DFT results

When CaCdSn2 (P4/mmm) is calculated with GGA-PBE, the frequency of the lowest Γ-point optical mode (negative values denote imaginary frequencies) is 47.81 1/cm.
We ran PET-MAD-S 1.6 (machine-learned potential) on Pb₂CGe (R3m, no. 160) (remark: without LO-TO splitting) and found that its highest-frequency Γ mode without LO–TO splitting is 460 1/cm.
We ran PET-OMat-S (machine-learned potential) on ScRu₂ (P6₃/mmc, no. 194) (biaxial ε_∥ = +1.5%, (10-10) plane) and found that its V/N is 17 Å³ per atom.
When CsKMgS₂ (P-4m2, no. 115) is calculated with PET-OMAD-S (machine-learned potential), the shear modulus (VRH average) is 10.04 GPa, the isotropic Young's modulus in the Voigt–Reuss–Hill (VRH) scheme is 27.16 GPa, the elastic stiffness constant C11 is 39.53 GPa, the elastic stiffness constant C12 is 32.02 GPa, the elastic stiffness constant C13 is 18.95 GPa and the elastic stiffness constant C33 is 57.09 GPa.
We ran r²SCAN on Sc₂InGaO₆ (R3, no. 146) and found that its conduction-band effective mass is 0.39 m_e.
When AuGaCl₄ (C2/m, no. 12) is calculated with SevenNet-0 (machine-learned potential) (remark: doubtful: it includes the strain energy of another functional's geometry), the formation energy per atom is -0.7 eV atom⁻¹.
When cubic RbCdF3 (Pm-3m) (+0.75% shear strain between [001] and [110]) is calculated with PBE+SOC, the conduction-band effective mass is 0.43 m_e.
We ran HSE on cubic perovskite CsCaBr₃ (Pm-3m, no. 221) and found that its computed bandgap is 5.6 eV.
We ran r²SCAN on MgY₂VO₆ (P2₁/c, no. 14) and found that its net spin moment is 0.1 μ_B/atom.
We ran GGA-PBE on TaWGe (P3m1) and found that its mass density is 13.79 g/cm^3, its mean nearest-neighbour (NN) spacing is 2.675 Å, its a-axis lattice constant is 3.195 Å, its c lattice constant is 5.955 Å and its avg. NN distance at the Ge site (6 neighbors) is 2.725 Å.
We ran DFT-LDA on CsPbBr₂Cl (P4/mmm, no. 123) (biaxial ε_∥ = +1%, (110) plane) and found that its strain energy E_s is 0.881 meV per atom and its ⟨σ_∥⟩ (tension positive) is 0.376 GPa.
We ran SevenNet-0 (machine-learned potential) on L11 CoPt (R-3m, no. 166) (-4.5% strain applied along the [0001] axis) and found that its V/N is 13 Å³ per atom. When unstrained CoPt (P4/mmm) is measured, the volume is 13.34 Å³/atom (diffraction).
We ran rVV10 on Ge₂SSe (Pmn2₁, no. 31) (pressurized to 1.5 GPa) and found that its a-axis lattice constant is 3.822 Å, its b is 10.79 Å, its c lattice constant is 4.365 Å, its mass density is 4.726 g/cm^3 and its mean nearest-neighbour (NN) spacing is 2.532 Å.
When PbCaHf₂O₆ (P4/mmm, no. 123) is calculated with SevenNet-l3i5 (machine-learned potential) (remark: without LO-TO splitting), the highest-frequency Γ mode without LO–TO splitting is 810 1/cm.
When GeHf₅N₈ (Pm, no. 6) is calculated with HSE06@PBE, the computed bandgap is 2.3 eV.
When SrCaPb2Se6 (I-42m) is calculated with DFT-LDA (remark: doubtful: it includes the strain energy of another functional's geometry), the formation energy per atom is -0.8 eV atom⁻¹.